DFT results

formula	symmetry	system	method	remark	result	observed
Sr2FeBiO6	Fm-3m	-	DFT-PBEsol	not the ground state	formation energy -1.93 eV per atom	-
NiBr2	P-3m1	relaxed from C2/m	DFT (r2SCAN)	-	computed band gap 1.61 eV	NiBr2 (R-3m): band gap 3.5 eV (single crystal, 100 K, photoconductivity)
BiSbSe3	-	sheet	DFT-PBE	-	mean electron effective mass 0.11 electron masses	-
ordered Ge2.5Si0.5N4	F-43m	+1% axial strain in the [001] direction	DFT (LDA)	-	hole mass (harmonic mean over directions) 0.713 m_e	-
HfSi5Ge6	Cm	-	SevenNet-l3i5 (machine-learned potential)	-	formation energy 0.11 eV per atom	-
GeSiC2	P3m1	-	DFT-PBEsol	-	static dielectric constant 10.8	-
NbV	Pm-3m	using the NbW cell parameters	DFT-PBE	doubtful	density of states within about 0.2 eV of the Fermi level 1.835 states/eV per atom; largest spin moment on one atom 0.471 μB	-
YScNb2O8	P2	+1.5% (001) biaxial strain	DFT-PBEsol	-	lattice constant a 5.082 Å; lattice constant b 5.479 Å; lattice constant c 5.111 Å; density 5.241 g/cm³; mean distance to the nearest neighbour 1.954 Å; shortest distance from Y to its first shell of neighbours 2.207 Å	-
ordered Cd0.5Zn0.5Te	P3m1	+1% (0001) biaxial strain	WC	-	computed band gap 0.59 eV	-
MoGe	P6/mmm	-	DFT-PBE	-	mean distance to the nearest neighbour 2.676 Å; lattice constant a 5.407 Å; lattice constant c 4.334 Å; mean distance from the Mo site to its 10 nearest neighbours 2.690 Å	-
CdFeOS	R3m	-0.5% axial strain in the [0001] direction	optB88-vdW	doubtful: the average over energy may be far from the value at the Fermi level itself, and can even change the other way	density of states within about 0.2 eV of the Fermi level 0.695 states/eV per atom	-
PrCoB4	Pbam	-	DFT-PBE	-	lattice constant a 6.027 Å; lattice constant b 11.69 Å; lattice constant c 3.514 Å	-
CdPbAs2	P-4m2	pressurized to 2 GPa	DFT-PBEsol	doubtful	density of states within about 0.2 eV of the Fermi level 0.129 states/eV per atom	-
NbPbSi2Ge4	Pm	-	DFT-PBE	-	mean distance from the Nb site to its 4 nearest neighbours 2.672 Å	-
LaLiOS	P4/nmm	-	vdW-DF-cx	-	formation energy -2.68 eV per atom	-
BaSrIrO4	I4mm	-4.5% axial strain in the [100] direction	DFT-PBE	-	volume 14.9 Å³ per atom	-
GeHfO3	Amm2	-	HSEsol	-	computed band gap 3.55 eV	-
Cu3Au-type PtCu3	-	using the PtNi3 cell parameters	DFT-PBE	-	density of states within about 0.2 eV of the Fermi level 0.426 states/eV per atom	-
HP3-SiS2	-	using the GeS2 cell parameters	DFT (LDA)	-	static dielectric constant 8.1	-
CrFe3Tl2Se4	P-4m2	-	rev-vdW-DF2	-	density of states within about 0.2 eV of the Fermi level 0.704 states/eV per atom; spin polarisation near the Fermi level 9.36 %; largest spin moment on one atom 1.540 μB	-
In2Ga3Al3N8	Pm	Pm order with 67% unlike pairs	DFT-PBEsol	-	volume 12.0 Å³ per atom	-
Rb2MnF6	Fm-3m	+1.6% biaxial strain in the (111) plane	optB88-vdW+U	-	largest spin moment on one atom 2.905 μB	-
ordered Si1.5Sn0.5C	P3m1	-	rev-vdW-DF2	-	computed band gap 0.00 eV	-
MnFe7	P2/m	+3% (001) biaxial strain	DFT-PBE	-	volume 11.9 Å³ per atom	-